Simulation summary

Compound & Space group & System & experiment & Theory & Remark & Result \\
\hline
SnGeSeTe & Pmc21 & sheet, 3 layers & - & PBE0@PBE & - & theoretical band gap E$_g$ 1.68 eV \\
CaCd2As2 & P-3m1 & (11-20) surface, 4.4 Å film & - & DFT-HSE06 & - & theoretical band gap E$_g$ 1.70 eV \\
CoNiSi & Pnma & - & - & DFT-PBEsol & - & ΔE$_f$ -0.58 eV per atom \\
GeCSi$_6$ & R3 & - & - & DFT-r2SCAN & - & V/N 16.1 Å³/atom \\
Fe & Fm-3m & (111) surface, 3.9 Å film & - & PW91 & doubtful & net spin moment 0.56 μB per atom \\
beta-InSe & P63/mmc & sheet, 1 layer & InSe (layered, R3m): electron affinity = 4.45 eV (few layers) & r²SCAN+D3(BJ) & - & electron affinity χ 4.20 eV \\
CuInAl$_4$S$_8$ & R3m & Va$_{S}^{0}$ defect (next to 3 Al and 1 In), 28-atom cell & - & DFT-PBE & - & mean outward NN displacement Δr around the defect -0.117 Å; maximum atomic displacement in the host lattice 1.354 Å \\
Mg$_2$C$_2$O$_3$Se$_3$ & C2 & - & - & DFT-PBE & - & a-axis length 8.387 Å; b-axis lattice constant 8.086 Å; unit cell dimension c 6.069 Å \\
Al & - & - & - & PBE+D3(BJ) & - & electronic density of states near the Fermi level (within about 0.4 eV) 0.410 states/eV per atom \\
In$_3$Al$_2$P$_2$As$_3$ & Cm & Al$_{In}^{0}$ defect (next to 4 As), 30-atom cell, from the pure elements & - & DFT-PBEsol & doubtful: it includes the strain energy of another functional's geometry & ΔE$_f$ -0.49 eV \\
Si4Ge3Sn & Pm & neutral Ge vacancy (site 1 of 3), under +0.75% of biaxial strain in the (100) plane (on the ordered crystal's own axes), 32-atom cell, from the pure elements & - & DFT-PBEsol & doubtful: it includes the strain energy of another functional's geometry & ΔE$_f$ 1.94 eV \\
Mg$_2$Zn$_3$O$_5$ & Cm & - & - & DFT-r2SCAN & - & a-axis length 10.67 Å; b-axis lattice constant 3.232 Å; unit cell dimension c 7.891 Å; lattice angle β of the conventional cell 119.6 degrees \\
PbSnO2 & P21/m & sheet, 1 layer & - & HSE06@PBE & - & electron affinity χ 1.93 eV \\
SiGe & Amm2 & - & - & MACE-MPA-0 (machine-learned potential) & - & V/N 21.7 Å³/atom \\
rock-salt YbS(001) slab & Fm$\bar{3}$m & 11.3 Å film & - & SCAN & 4f levels left out & ionization potential 5.24 eV \\
rhombohedral BaTiO$_3$ & - & - & a = 5.656, c = 6.953 Å (diffraction); BaTiO3 (HT phase): density = 6.1 g/cm³ & DFT-PBEsol & - & a-axis length 5.635 Å; unit cell dimension c 6.922 Å; density 6.102 g cm⁻³; average nearest-neighbor distance 2.064 Å; mean nearest-neighbour (NN) distance of barium for a coordination number of 12 2.822 Å \\